Computed values

- L10 FePt (space group P4/mmm): DFT-PBE density 14.89 g/cm³, mean distance to the nearest neighbour 2.695 Å, lattice constant a 2.726 Å, lattice constant c 3.767 Å, mean distance from the Fe site to its 12 nearest neighbours 2.705 Å; vs experiment: a = 2.719, c = 3.722 Å (ordered FePt, small tetragonal cell); FePt (tetraferroplatinum, tetragonal, P4/mmm): density = 15.16 g/cm³
- ordered Ge0.5Sn0.5S0.5Se0.5 (space group Pmm2): DFT-PBE density 4.989 g/cm³, mean distance to the nearest neighbour 2.722 Å, lattice constant a 3.988 Å, lattice constant b 5.768 Å, lattice constant c 4.375 Å, mean distance from the Ge site to its 6 nearest neighbours 2.961 Å
- TaTiSi2 (space group R-3m): DFT-PBEsol density 7.282 g/cm³, mean distance to the nearest neighbour 2.522 Å, lattice constant a 3.562 Å, lattice constant c 17.75 Å, mean distance from the Ti site to its 6 nearest neighbours 2.512 Å
- ordered Hf0.5Ti0.5GeSi (space group F222): DFT-PBE density 7.322 g/cm³, mean distance to the nearest neighbour 2.643 Å, lattice constant a 5.057 Å, lattice constant b 8.643 Å, lattice constant c 8.878 Å, mean distance from the Hf site to its 10 nearest neighbours 2.808 Å
- Na2Mg5Sn3 (space group I4/mmm): DFT-PBEsol density 3.415 g/cm³, mean distance to the nearest neighbour 2.990 Å, lattice constant a 4.656 Å, lattice constant c 23.49 Å, mean distance from the Na site to its 9 nearest neighbours 3.473 Å
- Sn2Ge3Pb3 (space group Pm): DFT-PBE density 6.532 g/cm³, mean distance to the nearest neighbour 2.769 Å, lattice constant a 6.512 Å, lattice constant b 4.563 Å, lattice constant c 9.212 Å, β of the conventional cell 90.04 °
- Pb2HfTaO6 (space group P4/mmm): DFT-PBEsol density 10.66 g/cm³, mean distance to the nearest neighbour 2.188 Å, lattice constant a 4.077 Å, lattice constant c 8.151 Å, mean distance from the Ta site to its 6 nearest neighbours 2.023 Å
- K4PbCTe (space group R3m): PBE+D3(BJ) density 2.971 g/cm³, mean distance to the nearest neighbour 2.949 Å, lattice constant a 5.468 Å, lattice constant c 32.60 Å, mean distance from the Te site to its 7 nearest neighbours 3.433 Å
- wurtzite gallium monoarsenide: DFT-PBE density 5.067 g/cm³, mean distance to the nearest neighbour 2.485 Å, lattice constant a 4.050 Å, lattice constant c 6.674 Å, shortest distance from Ga to another atom 2.485 Å; vs experiment: a = 3.989, c = 6.564 Å (powder); GaAs (zincblende, F-43m): density = 5.316 g/cm³ (300 K)
- ordered LuSc0.5In0.5N2 (space group R3m): DFT-PBE density 9.213 g/cm³, mean distance to the nearest neighbour 2.319 Å, lattice constant a 3.319 Å, lattice constant c 32.06 Å, mean distance from the Lu site to its 6 nearest neighbours 2.347 Å
- Cd2SSe (space group R-3m): DFT-PBEsol density 6.690 g/cm³, mean distance to the nearest neighbour 2.734 Å, lattice constant a 3.888 Å, lattice constant c 19.10 Å, mean distance from the Cd site to its 6 nearest neighbours 2.752 Å
- PbSnS2 (space group P4/mmm): DFT-PBE density 6.232 g/cm³, mean distance to the nearest neighbour 2.960 Å, lattice constant a 4.190 Å, lattice constant c 5.919 Å, mean distance from the S site to its 6 nearest neighbours 2.962 Å; vs experiment: PbSnS2 (teallite, Pnma): density = 6.36 g/cm³ (measured on mineral)
- ErPt2Si2 (space group I4/mmm): DFT-PBEsol density 12.17 g/cm³, mean distance to the nearest neighbour 2.531 Å, lattice constant a 4.109 Å, lattice constant c 9.920 Å, mean distance from the Er site to its 16 nearest neighbours 3.175 Å
- MgScS2I (space group I-4m2): DFT-PBEsol density 3.294 g/cm³, mean distance to the nearest neighbour 2.549 Å, lattice constant a 4.232 Å, lattice constant c 14.65 Å, mean distance from the S site to its 3 nearest neighbours 2.443 Å
- Na2CuCl3 (space group P-3m1): DFT-PBEsol density 3.070 g/cm³, mean distance to the nearest neighbour 2.657 Å, lattice constant a 3.814 Å, lattice constant c 9.270 Å, mean distance from the Na site to its 6 nearest neighbours 2.764 Å
- cubic Laves phase ScAl2: DFT-PBEsol density 3.081 g/cm³, mean distance to the nearest neighbour 2.814 Å, lattice constant a 7.527 Å, mean distance from the Al site to its 6 nearest neighbours 2.661 Å; vs experiment: density = 3.017 g/cm³ (X-ray density), a = 7.58 Å (Cu2Mg type)